According to MACE-MPA-0+D3(BJ) (machine-learned potential), CuSbPCl (P3m1) has a lowest zone-center optical phonon frequency (negative if imaginary) of 44.94 cm⁻¹. At the MACE-MPA-0 (machine-learned potential) level, orthorhombic Ba3HfTi2O9 (No. 25) (biaxially strained by +1.6% in the (001) plane) shows an atomic volume of 14.2 Å3/atom. At the DFT-LDA level, rhombohedral Lu4Y2O9 (No. 146) (remark: doubtful: it includes the strain energy of another functional's geometry) shows a formation energy from the elements of -3.91 eV/atom. In the lab, BP (F-43m) shows a volume of 11.68 Å³/atom (diffraction). According to r2SCAN+rVV10, BP (P-6m2) has an atomic volume of 16.4 Å3/atom. At the DFT (PBEsol) level, rhombohedral Ba2NI (No. 166) shows a hole effective mass (harmonic mean over directions) of 1.460 m_0. According to DFT (PBE), monoclinic Al4PAs3 (No. 8) (in the Ga4PAs3 lattice) has a hole effective mass (harmonic mean over directions) of 0.254 m_0. According to PET-OMat-S (machine-learned potential), hcp Rh (+2.4% strain applied along the [11-20] axis) has a strain-induced change in total energy of 7.316 meV atom⁻¹ and a uniaxial stress (tension positive) of 6.443 GPa. According to r2SCAN meta-GGA, monoclinic Co4Pb2O9F2 (No. 12) has a largest single-site spin moment (m_max) of 2.410 μB. At the GFN1-xTB (tight binding) level, rhombohedral Pb4SnSe5 (No. 166) (biaxially strained by -0.5% in the (0001) plane) shows a strain-induced change in total energy of 0.343 meV atom⁻¹ and a mean in-plane stress (negative in compression) of -0.434 GPa. According to DFT (PBEsol), triclinic Sn5Si3 (No. 1) (biaxially strained by -0.8% in the (001) plane) has a lattice constant a of 6.149 Å, a b-axis length of 6.439 Å, a unit cell dimension c of 6.516 Å, a volumetric mass density of 5.559 g/cc, an average nearest-neighbor distance ⟨d_NN⟩ of 2.548 Å and a distance from tin to the closest atom in its first coordination shell of 2.588 Å. At the r2SCAN meta-GGA level, monoclinic TiTa2NbN4 (No. 10) (under 6 GPa pressure) shows a DOS within ~0.2 eV of E_F of 0.416 states/eV per atom. At the r2SCAN meta-GGA level, monoclinic Mg2TiFe3O8 (No. 15) shows a total magnetic moment per atom of 0.00 μB/atom. According to AM05, monoclinic NaNiO2 (No. 14) (biaxially strained by +1% in the (001) plane) has a total magnetic moment per atom of 0.25 μB/atom. According to rev-vdW-DF2, trigonal Ti2PtSe2Te4 (No. 156) (ε = -4.5% along [11-20], all other strain components zero) has a strain-induced change in total energy of 15.02 meV atom⁻¹ and a uniaxial stress (tension positive) of -4.356 GPa. According to DFT (PBEsol), orthorhombic InAlPSb (No. 25) has a volumetric mass density of 4.533 g/cc, an average nearest-neighbor distance ⟨d_NN⟩ of 2.522 Å, a lattice constant a of 4.203 Å, a b-axis length of 4.271 Å, a unit cell dimension c of 6.011 Å and an average distance from the Al site to its 4 nearest neighbors of 2.535 Å. According to PET-OMat-S (machine-learned potential), monoclinic RuNi3GeSi3 (No. 6) has a G_H of 80.61 GPa, an isotropic Young's modulus in the Voigt–Reuss–Hill (VRH) scheme of 208.8 GPa, a ν_H of 0.295, a longitudinal wave speed c_L in a polycrystal of 6.305 km s⁻¹, a polycrystalline transverse sound velocity of 3.400 km s⁻¹ and a Debye temperature (elastic) of 481.6 K.